Computed values

According to r2SCAN+rVV10, the (101) surface of Ag8Hg16AuIn7Se32 (P1) has a specific surface energy of 0.34 J/m^2.
At the r2SCAN+U (on a learned potential's structures, which DFT didn't relax again where its forces were small, with any size correction from that potential's own relaxations) level, maxwellite-type NaFeSO4F shows a copper interstitial migration energy along the most favorable pathway of 0.316 eV.
According to PBE0, α-B2O3 has an atomic volume of 9.5 Å³/atom. Experiment gives it a volume of 9.05 Å³/atom (diffraction).
According to r2SCAN, Sb3AsTe3 (R-3m, no. 166) has a mass per unit volume of 6.16 g/cc, a decomposition energy (negative if stable) of 28 meV per atom, a cohesion energy of 2.53 eV per atom and a density of states at the Fermi energy of 0.05 per eV per atom.
At the r2SCANh level, SnZn12Si5O24 (P1, no. 1) shows a total magnetic moment per atom of 0.00 μ_B/atom.
According to r2SCAN, Ti2ZrHfAs2 (I4mm, no. 107) has a total magnetic moment per atom of 0.00 μ_B/atom.
At the r2SCAN+rVV10 level, NaTiO5As (P2_1/c, no. 14) shows a total magnetic moment per atom of 0.00 μ_B/atom.
According to r2SCAN+rVV10, BeSr2O3 (C2/c, no. 15) has a bulk modulus B of 90 GPa.
At the r2SCAN+rVV10 level, Be2Sn2AsP3 (C2) shows a formation energy from the elements of -0.28 eV per atom.
At the a learned potential, harmonic, on a structure that the potential relaxed and DFT didn't level, TaAgCa2O6 (P2_1/m, no. 11) shows a lowest Γ-point optical phonon frequency from a machine-learned potential (negative if imaginary) of 83 cm⁻¹, a maximum phonon frequency at Γ from a machine-learned interatomic potential (no NAC) of 881 cm⁻¹, a phonon ω_min over cell-doubling q (ML potential, < 0 if imaginary) of 37 cm⁻¹, a most negative phonon frequency (MLIP, 0 if no imaginary modes) of 0 cm⁻¹, a maximum phonon frequency (machine-learning potential) of 881 cm⁻¹ and a ⟨ωph⟩ (ML potential) of 340 cm⁻¹.
According to r2SCAN+rVV10, the (103) face of AgGe2Te3 (Immm, no. 71) has a specific surface energy of 0.38 J/m^2.
According to r2SCAN, the (110) face of Th3Tb (Pm-3m, no. 221) has a work function Φ of 3.15 eV.
According to r2SCAN, CIPS (InCuP2S6) (Cc, no. 9) has a mass per unit volume of 3.26 g/cc, a decomposition energy (negative if stable) of 0 meV per atom and a cohesion energy of 3.53 eV per atom.
At the r2SCAN level, the (331) face of half-Heusler SnNiHf (F-43m, no. 216) (non-spin-polarized) (remark: may be polar) shows a specific surface energy of 2.17 J/m^2.
At the the study of a defect (r2SCAN+rVV10, against HSE06's band edges) level, a Si dopant on an As site in realgar (As4S4) shows a defect formation energy at mid-gap under the most favorable growth conditions of 2.02 eV.
At the r2SCAN+U, scaled to measurement level, Mg2Al2Se4S (P-3m1) shows an Eem(Mn²⁺) from r²SCAN+U of 1.74 eV.
At the r2SCAN+rVV10 level, H-NdBO3 shows a formation energy from the elements of -3.34 eV per atom.
According to r2SCAN, against HSE06's band edges, a Rh dopant on a Nb site in Nb3LiO8 (P2_1/c, no. 14) has a donor ionization energy ΔED from the conduction band edge of 3.05 eV, an acceptor CTL w.r.t. VBM of 1.98 eV, an ionization energy of the deepest defect level, measured from the nearer band edge of 2.21 eV, a photon energy ħω_max at the maximum of the defect emission band of 1.84 eV and a defect capture barrier Eb (classical) of 1.46 eV.
According to r2SCAN, RuTi15S32 (R-3m, no. 166) has a shear modulus μ of 30 GPa and an E-modulus of 76 GPa.
According to r2SCANh, AlInAg2O4 (P-3m1, no. 164) has a total magnetic moment per atom of 0.00 μ_B/atom.
According to r2SCAN+rVV10, Hf3GaN4 (Pm-3m, no. 221) has an average surface energy γ_avg of the Wulff particle of 1.09 J/m^2, a Wulff area fraction of the main facet family of 99 %, a Wulff shape flatness of 1, a crystal elongation from the Wulff construction of 1, an ECS sphericity of 0.91 and an energy of formation for a particle 5 nanometres in size of -1.356 eV per atom.
At the r2SCAN level, Zn3Fe5 (Cmmm, no. 65) shows a site magnetic moment (max.) of 2.81 μ_B, a magnetization of 1.52 T, an absolute DOS spin polarization at EF of 52 % and a ferromagnetic stabilization energy relative to the lowest competing magnetic order of 108 meV per magnetic atom.
According to r2SCAN, δ-Al3Ni2 has a formation energy from the elements of -0.64 eV per atom. Experiment gives Al3Ni2 (P-3m1) a formation enthalpy of -282.4 kJ/mol, or -0.5854 eV/atom (hexagonal, 298 K).
At the HSE06 level, SrGa2O(BO3)2 (R-3c) shows an atomic volume of 14.7 Å³/atom. When SrGa2O(BO3)2 (Cmcm) is measured, the volume is 11.67 Å³/atom (diffraction).